Calculated properties

TlAg₂AsS₄ (I222, No. 23), (001) face, 12.1 Å thick
functional: PET-MAD-S 1.6 (machine-learned potential)
specific surface energy: 0.19 J/m^2

BiUTe (P4/nmm, No. 129)
functional: r2SCAN meta-GGA
net magnetization: 0.94 μB per atom
observed: saturation moment per atom = 0.7333 μB (single crystal, along c, 2 K, VSM magnetisation against field)